Computed values

| Crystal | Symmetry | System | measured | Method | Atomic volume [Å^3/atom] |
|---|---|---|---|---|---|
| CdMgSSe | P3m1 | +1.5% biaxial strain in the (0001) plane | - | PBE | 26.9 |
| GaAlAs2 | P3m1 | -2.4% biaxial strain in the (0001) plane | - | PBE+D3(BJ) | 22.0 |
| zinc blende InAs | - | (110) in-plane biaxial strain of +2.25% | unstrained InAs (F-43m): volume 27.79 Å³/atom (diffraction) | SevenNet-l3i5 (machine-learned potential) | 30.5 |
| ordered Ge₀.₅Si₀.₅O₂ | Ima2, orthorhombic | - | - | PBE | 20.9 |
| Ga₆SbBi₅ | Cm, monoclinic | -4.5% uniaxial strain parallel to [010] | - | BLYP | 34.9 |
| ordered In₀.₇₅Al₀.₂₅N | Cm, monoclinic | (001) in-plane biaxial strain of -0.75% | - | RPBE | 14.9 |
| ThAu | Cmcm | -3% biaxial strain in the (001) plane | - | SevenNet-l3i5 (machine-learned potential) | 26.0 |
| V₂WTa | Fm-3m, cubic | - | - | r²SCAN | 15.2 |
| ordered Ge₀.₇₅Sn₀.₂₅O₂ | C2/m, monoclinic | - | - | PBE | 10.4 |
| KSbO₃ | Pm-3m, cubic | at a pressure of 2 GPa | KSbO3 (R-3) at ambient pressure: volume 15.11 Å³/atom (diffraction) | MACE-MPA-0 (machine-learned potential) | 12.9 |
| Hf3Ge2 | P63/mmc | - | - | PBE | 22.6 |
| Sr₂HfSnO₆ | Fm-3m, cubic | - | - | PBEsol | 13.6 |